DFT results

formula  symmetry  case  experiment  method  remark  electron affinity (EA) [eV]
orthorhombic LiAgF2  Pmn2_1  (100)-oriented surface, 7.8 Å thick layer  -  rSCAN  -  4.63
antifluorite Li2S  -  (111)-oriented surface, 9.9 Å thick layer  -  HSE06@PBE  -  0.94
B1 BaSe  -  (110)-oriented surface, 9.3 Å thick layer  BaSe (cubic, Fm-3m): electron affinity 0.95 eV (298 K)  HSE06@PBE  -  1.73
tetragonal SrMoO4  -  (001)-oriented surface, 9.1 Å thick layer  -  PBE0@PBE  -  2.56
cubic PbTe  Fm-3m  (110)-oriented surface, 13.5 Å thick layer  PbTe (Fm-3m): electron affinity 4.6 eV  LDA  -  4.27
orthorhombic SiO2  C222_1  (110)-oriented surface, 12.9 Å thick layer  SiO2 (phase not stated): electron affinity 0.9 eV  LDA  -  4.80
trigonal InGaAlP3  P3m1  (11-20)-oriented surface, 8.0 Å thick layer  -  PBE0@PBE  -  3.50
monoclinic La4Y2O9  C2/m  (100)-oriented surface, 13.5 Å thick layer  -  LDA  -  2.47
Si2CGe  Pmn21  (100) surface, 9.9 Å film  -  PBE+D3(BJ)  -  4.37
wurtzite AlSb  P63mc  (11-20) surface, 6.5 Å film  AlSb (zincblende, F-43m): electron affinity 3.6 eV (300 K)  r2SCAN  -  4.46
SnPbPt2S3Se5  -  two-dimensional crystal  -  MS2  doubtful  5.29
PbSnTe2  P4/mmm  (110) surface, 12.7 Å film  -  r2SCAN  -  3.48
thortveitite (Sc2Si2O7)  C2/m  (110) surface, 10.1 Å film  -  AM05  -  2.75
tetragonal BPS4  I-4  (100)-oriented surface, 5.3 Å thick layer  -  r2SCAN  -  3.39
Hf2Se3S  Cm  sheet, 1 layer  -  PBEsol  -  5.19
Ge4H  -  two-dimensional crystal  -  PBE  -  4.27
orthorhombic ZnAs  Pbca  (010)-oriented surface, 3.7 Å thick layer  -  PW91  -  3.66
GaAs  -  film, in (110) orientation,, thickness of about 10 Å, with substitution of the outermost As by Sb  -  LDA  -  4.42
Zn2AsBr  R3m  (11-20) surface, 10.1 Å film  -  HSE06  -  3.72
SnSi2Ge3  P3m1  (11-20) surface, 4.0 Å film, hydrogen-capped  -  WC  doubtful: the step to a band edge, which was taken from another method's bands, may not hold here  2.75
monoclinic Mg2Be4P3N  Cm  (010)-oriented surface, 7.0 Å thick layer  -  PBEsol  -  3.47
orthorhombic ordered Zr0.5Ti0.5O2  Pmn2_1  (100)-oriented surface, 7.8 Å thick layer  -  PBEsol  -  3.51
rhombohedral ordered In0.5Al0.5N  R3m  (11-20)-oriented surface, 8.3 Å thick layer  -  PBEsol  -  4.37
zincblende ZnSe  F-43m  (110)-oriented surface, 8.0 Å thick layer  electron affinity 4.12 eV ((110) face, photoemission ionisation energy minus band gap)  LDA  -  4.15
GeTe  -  (10-10) film, about 7 Å thick  -  r2SCAN+SOC  -  4.17
2H delafossite CuGaO2  -  (10-10)-oriented surface, 10.2 Å thick layer  -  PBEsol  -  4.20
HfNF  P-1  (001) surface, 15.9 Å film  -  HSE06@PBE  -  2.92
phenacite-type Ge3N4  -  (0001)-oriented surface, 6.2 Å thick layer  -  HSE06  -  4.85
monoclinic ordered Sc0.5In0.5N  C2/m  (100)-oriented surface, 6.9 Å thick layer  -  PBEsol  -  2.80
GaAlAsBi  R3m  (11-20) surface, 10.8 Å film  -  PBE  -  4.20
trigonal Al3N2As  P3m1  (11-20)-oriented surface, 4.9 Å thick layer  -  PBE  -  4.08
orthorhombic PbCdSe2  Pmn2_1  (100)-oriented surface, 6.1 Å thick layer  -  PBE  -  4.13